Computed values

We ran r2SCAN+rVV10 on tetragonal TiBeN₂ [P4̄m2] and found that its modulus of elasticity in shear is 79 GPa and its Young's modulus is 209 GPa. We ran r²SCAN on hexagonal Ti₃B₅C [P6̄2m] and found that its bulk modulus B is 268 GPa. When hexagonal Mn₂SiN [P6₃/mmc] is calculated with r²SCAN, the V/N is 11.3 Å^3/atom. We ran r2SCAN+rVV10 on CdI2-type HfS₂ (NSP calculation) and found that its calculated density is 6.00 g/cm³ and its cohesive energy per atom is 6.09 eV/atom. Experimentally, HfS2 (hexagonal, P-3m1) has a density of 6.03 g/cm³ (theoretical density). We ran r²SCAN on triclinic ZrGdO₄ [P1̄] (remark: the magnetic order is undecided) and found that its maximum atomic magnetic moment μ_max is 6.85 Bohr magnetons, its magnetization is 0.00 T and its energy change from FM to the most stable non-FM ordering is -1 meV per magnetic atom. When CdI2-type CoBr₂ is calculated with r2SCAN+rVV10, the maximum atomic magnetic moment μ_max is 2.58 Bohr magnetons, the magnetization is 0.00 T and the energy change from FM to the most stable non-FM ordering is -5 meV per magnetic atom. Experiment gives it an ordered moment of 2.8 μB (for Co, by neutron diffraction). We ran r²SCAN on monoclinic Bi₂CaSiO₆ [C2/c] and found that its theoretical bandgap energy is 2.92 eV. We ran r²SCAN on TlRuO3 [P-31c] and found that its V/N is 16.8 Å^3/atom.